formula  space group  case  functional  remark  result  measured
Rb2PtH6  P63mc, no. 186  -  r²SCAN  -  average volume per atom 16 Å^3/atom  -
C15 NaAu2  -  -  GGA-PBEsol  -  heat of formation -0.3 eV atom⁻¹  -
LaYAl2O6  Imm2, no. 44  -  r²SCAN  -  magnetic moment per atom 0.0 μB per atom  -
LiGaSnS4  I-4, no. 82  -  r2SCAN+rVV10  -  calculated VBM–CBM gap 2.8 eV  -
ThAuGe  P63/mmc, no. 194  (10-12) slab  r2SCAN+rVV10  -  workfunction 3.6 eV  -
double perovskite Sr2CaTeO6  -  -  HSE  -  calculated VBM–CBM gap 5.4 eV  band gap = 3.75 eV (monoclinic double perovskite, ceramic, UV-vis diffuse reflectance)
PrCo4B4  P42/n, no. 86  -  r²SCAN  4f moments left out; the magnetic order is undecided  magnetic moment per atom 0.0 μB per atom  -
GaN: GaN with 3 Be and 2 H added, and 3 Ga removed, in charge state −1, structure 491b73  -  -  Ours   (PBEsol)  -  energy difference ΔE with respect to the starting configuration -1.46 eV  -
+2% strained Rh3In/Os(0001) surface at 10000 Pa and 110 °C  -  -  RPBE  -  E_exch with layer 2 (minimum) 1.20 eV; energy barrier for O + H 1.30 eV  -
Pb2MgUO6  P21/c, no. 14  -  r²SCAN  -  calculated VBM–CBM gap 1.5 eV  -
LaPdSb  P63mc  -  r²SCAN  -  mass density 7.97 g/cm^3; energy relative to the most stable decomposition products -95 meV per atom; atomisation energy per atom 4.79 eV atom⁻¹; density of states at the Fermi level 0.13 per eV per atom  -
Al-doped 4H-SiC (N_Al = 10^18.65 cm⁻³, T_growth = 1600 °C, anion share = 0.7)  -  -  HSE06 defect energies in mass action  in holes, at the solubility limit  log10 doping limit (cm⁻³) 18.21  -
ZnTe doped to 10^17.62 cm⁻³ with phosphorus and grown at 1000 °C with the anion chemical potential a fraction 0.31 of the way from the anion-poor to the anion-rich limit  -  -  HSE (33% exact exchange) defect energies with mass action  in holes, at the solubility limit  log10 doping limit (cm⁻³) 19.53  -
BaCN2  Pa-3, no. 205  -  r2SCAN+rVV10  -  average volume per atom 19 Å^3/atom  -
Sr2MgH6  P-3m1, no. 164  -  r²SCAN  -  heat of formation -0.5 eV atom⁻¹  -
HfN on nitride planes Al·Al·Al·Al·Al·Al·Al·Al·Al·Al on GaN at −2% strain, Al in channel plane 6  -  -  Ours   (PBE)  planes in order from the GaN  two-dimensional carrier density n2D 28.2 10¹²/cm²; average barrier height 1.23 eV; minimum buckling height of the nitride planes 0.60 Å; depth of the two-dimensional electron gas 12.8 Å; subband level spacing ΔE_sub 0.200 eV  -
Ac2Sn2O7  Fd-3m  neutral O vacancy, O-rich  r²SCAN  -  energy of formation 4.8 eV  -
solid solution of 50 mol% ZnTe in MgTe, Li-doped at a level of 10^18.5 cm⁻³, grown under hydrogen (10^−1 bar, 1000 °C, anion share 1) and thermally annealed at 500 °C  -  -  VASP (PBEsol with hybrid band edges)  -  dopant supersaturation -0.540 eV  -
Tm5Pd2Bi  I4/mcm, no. 140  -  r²SCAN  -  average volume per atom 25 Å^3/atom  -
BiCdO2Cl  C2/m, no. 12  -  r2SCAN+rVV10  -  heat of formation -1.2 eV atom⁻¹  -
FeOF  Pmmn, no. 59  -  r2SCAN+rVV10  -  exfoliation energy per unit area 28.0 meV Å⁻²; exfoliation energy E_exf (dispersion term omitted) 10.4 meV Å⁻²  -
BaCrO4  I-42m, no. 121  -  HSE  -  calculated smallest direct band-gap energy Eg,dir 3.94 eV  BaCrO4 (Pnma): band gap = 2.6 eV
TlPbErO3  Pnma  -  r²SCAN  -  mass density 9.70 g/cm^3  -
elpasolite Cs2NaScBr6  Fm-3m, no. 225  -  r2SCAN+rVV10  -  average volume per atom 33 Å^3/atom  -